Calculated properties

Task: estimate the PBE+D3(BJ) result for In3GaTeSe3 in P3m1 (-2% uniaxial strain along [0001]).
Answer: E(ε) − E(0) 1.479 meV per atom and stress along the uniaxial loading direction (positive for tension) -0.789 GPa

Task: estimate the HSE06@PBE result for CdZn2HgSe2Te2 in Cmm2.
Answer: theoretical bandgap energy 0.91 eV

Q: What does PBE give for WMoN2 in P3m1 (+1.2% biaxial strain parallel to (0001))?
A: The volume per atom is 12.0 A^3/atom.

Q: What does PBE give for InBO3 in Pmmn?
A: The volume per atom is 11.5 A^3/atom.
In experiments on InBO3 (R-3c), the volume is 10.36 Å³/atom (296 K, diffraction).

Task: estimate the r²SCAN result for Al2AsSb in P3m1.
Answer: B0 64 GPa

Q: What does LDA give for MnTe in P6_3/mmc (uniaxial strain ε = +2% along [11-20]) (remark: not the ground state)?
A: The density of states within about 0.2 eV of the Fermi energy is 1.258 states/eV per atom, the average vF is 2.756 10⁵ m/s, the spin polarization around the Fermi energy is -48.34 % and the highest spin moment of any atom is 3.189 μB.
As measured, MnTe (P63/mmc) has an ordered moment of 4.62 μB (for Mn, at 2 K, by neutron diffraction, on a single crystal).

Task: estimate the PBEsol result for InSb-IV in Cmcm.
Answer: unit-cell edge length a 6.022 Å, lattice parameter b 6.237 Å, c-axis length 17.27 Å, theoretical density 7.267 g/cm^3, average distance from each atom to its closest neighbor 2.994 Å and smallest first-neighbour distance of antimony 2.956 Å
Measurements on InSb (cubic, F-43m) find a density of 5.775 g/cm³ (300 K).

Q: What does PBE give for Sr3PbF8 in Cmmm (at the lattice parameters of Ca3PbF8)?
A: The average distance from each atom to its closest neighbor is 2.428 Å and the mean distance between the strontium site and the 8 closest atoms is 2.430 Å.

Task: estimate the PBE result for TiRuV4W2O20 in Pm (uniaxial strain ε = +1.2% along [001]) (remark: doubtful: the gap is so narrow that the bands may be crossed or inverted).
Answer: theoretical direct gap Eg,dir 0.210 eV

Task: estimate the PBE result for NiRu in R-3m.
Answer: density of states within about 0.2 eV of the Fermi energy 1.323 states/eV per atom and average vF 3.689 10⁵ m/s

Task: estimate the PBE result for hexagonal VB2 (+1.6% uniaxial deformation along [1-100], cell otherwise fixed).
Answer: lowest ω_opt(Γ) (< 0 if imaginary) 447.4 cm-1

Q: What does r²SCAN give for Mo2ZrN3 in P-6m2 (remark: doubtful: it includes the strain energy of another functional's geometry)?
A: The total energy with respect to the P-3m1-ordered phase is -10.32 meV per atom.

Task: estimate the PBE0@PBE result for GaAl4P5 in Imm2 (-0.5% uniaxial strain along [010]).
Answer: theoretical direct gap Eg,dir 2.989 eV

Task: estimate the PBEsol result for Li6CdIn5 in P3m1 (-2.4% biaxial (0001) strain at constant perpendicular cell length) (remark: doubtful).
Answer: density of states within about 0.4 eV of the Fermi energy 0.134 states/eV per atom

Task: estimate the PBEsol result for MgCdSSe in P3m1 (+2.4% uniaxial strain along [11-20]).
Answer: ε(0) 8.5

Q: What does r²SCAN give for Pd4Au3Ag2In3 in P-3m1 (at p = 12 GPa)?
A: The density of states within about 0.4 eV of the Fermi energy is 0.300 states/eV per atom.